K5Te3 (space group I4/m) by r²SCAN => cell volume per atom 38.1 Å³ per atom; vs observed: volume = 38.71 Å³/atom (diffraction)
KFe2Al3Si2O10(OH)2 (space group P1) by r²SCAN => cell volume per atom 11.3 Å³ per atom
Ti5Sn3O(0001) surface (space group P63/mcm) by r²SCAN => specific surface energy 1.36 J/m2
KInO2 (space group R-3m) by r²SCAN+rVV10 => E_f -1.88 eV per atom
MnGa4(4 1 1) surface (space group Im-3m) by r²SCAN => WF 4.18 eV
Ti4Mn3Pt(1 1 2) surface (space group Pmmm) by r²SCAN => WF 4.34 eV
Dy2Al3Si2 (space group C2/m) by isotropic Eliashberg theory in r²SCAN => Tc obtained from the isotropic Eliashberg equations with the r²SCAN functional 0.0 K
Ag4HgGe2S7 (space group Cc) by r²SCAN => E_f -0.30 eV per atom
GdPdZn2(0 1 0) surface (space group Cmcm) by r²SCAN => WF 2.97 eV
Mn2Pd5Sn (space group Pbam) by r²SCAN => E_f -0.52 eV per atom
CaMoO4 (space group F-43m) by HSE => calculated direct band gap 6.05 eV; vs observed: CaMoO4 (I41/a): band gap = 4.76 eV (single crystal, optical absorption edge)
Sr6ZrO8 (space group Fm-3m) by r²SCAN => bulk modulus B 93 GPa
Ta2Co21B6 (space group Fm-3m) by r²SCAN => maximum local magnetic moment 2.11 Bohr magnetons, magnetic polarization J 1.01 T, unsigned degree of spin polarisation at EF 40 %, ferromagnetic stabilization energy relative to the lowest competing magnetic order 18 meV per magnetic atom
CuMg2InS4 (space group I-42m) by r²SCAN+rVV10 => mass per unit volume 3.40 g/cc, energy relative to the most stable decomposition products 44 meV per atom, cohesion energy 3.96 eV per atom
Rb2Na4Ni2O5 (space group Pnnm) by r²SCAN+rVV10 => maximum local magnetic moment 1.32 Bohr magnetons, magnetic polarization J 0.00 T, ferromagnetic stabilization energy relative to the lowest competing magnetic order -220 meV per magnetic atom
HfAl4C4 (space group P-3m1) by r²SCAN => cell volume per atom 11.7 Å³ per atom
orthorhombic InVO4(0 1 1) surface by r²SCAN => specific surface energy 0.72 J/m2
Cu3SiO4 (space group Cmme) by r²SCAN+U => bulk modulus B 105 GPa
Sr5Ga6O14 (space group P21/c) by r²SCAN => bulk modulus B 97 GPa
Nd2MnGa6 (space group Fm-3m) by r²SCAN => cell volume per atom 19.5 Å³ per atom
PbCl2-type BaBrCl(0 1 1) surface (space group Pnma) by r²SCAN+rVV10 => specific surface energy 0.33 J/m2
Sr5Bi2Te2Se6 (space group P-3m1) by HSE => calculated energy band gap 1.25 eV
LiNbO3-type FeGaO3 (space group R3c) by HSE => cell volume per atom 9.9 Å³ per atom
Mn5Co3 (space group Im-3m) by r²SCAN => cell volume per atom 12.2 Å³ per atom
VO2 (space group P-1) by HSE => E_f -2.60 eV per atom; vs observed: VO2 (P21/c): formation enthalpy = -172 kcal/mol (298 K)
Heusler Co2NbAl (space group Fm-3m) by r²SCAN+rVV10 => cell volume per atom 13.0 Å³ per atom
CoSi2 (space group I4/mcm) by r²SCAN => bulk modulus B 195 GPa; vs observed: CoSi2 (Fm-3m): bulk modulus = 158 GPa (298 K, 660 A film on Si(100), from fitted C11 and C12, Brillouin scattering)
orthorhombic NdFeO3(1 2 1) surface by r²SCAN+U => specific surface energy 1.28 J/m2
delafossite AgInO2 by AFQMC on cohesion (against r²SCAN+rVV10) => AFQMC correction to the cohesive energy -0.16 eV per atom
ZnSnF6(01-12) surface (space group R-3) by r²SCAN+rVV10 (remark: may be polar) => specific surface energy 1.86 J/m2
CaPd7 (space group Fm-3m) by MS2 => E_f -0.22 eV per atom
Tl4SeI2 (space group Pbam) by HSE => calculated direct band gap 1.62 eV